{"compound": "NaMnF3", "space_group": "P1", "measured": "NaMnF3 (Pnma): volume = 12.76 Å³/atom (diffraction)", "method": "DFT (r2SCAN)", "atomic volume [Å3/atom]": 13.1}
{"compound": "CoO2", "space_group": "P-3m1", "measured": "CoO2 (Cm): volume = 10.12 Å³/atom (diffraction)", "method": "DFT-PBE", "atomic volume [Å3/atom]": 12.0}
{"compound": "MnTcO4", "space_group": "P21/c", "method": "DFT (r2SCAN)", "atomic volume [Å3/atom]": 10.1}
{"compound": "α-B2O3", "measured": "volume = 9.05 Å³/atom (diffraction)", "method": "hybrid DFT (HSE06)", "atomic volume [Å3/atom]": 9.5}
{"compound": "SrScCl5", "space_group": "P-1", "method": "DFT (r2SCAN)", "atomic volume [Å3/atom]": 28.8}
{"compound": "Pt2Te3", "space_group": "R-3c", "system": "no spin", "measured": "Pt2Te3 (R-3m): volume = 23.54 Å³/atom (diffraction)", "method": "optB86b-vdW", "atomic volume [Å3/atom]": 25.1}
{"compound": "ZrIr", "space_group": "Pnma", "measured": "ZrIr (Pm-3m): volume = 18.26 Å³/atom (diffraction)", "method": "DFT (r2SCAN)", "atomic volume [Å3/atom]": 18.4}
{"compound": "GdRu2CP", "space_group": "Cmcm", "method": "DFT (r2SCAN)", "atomic volume [Å3/atom]": 14.7}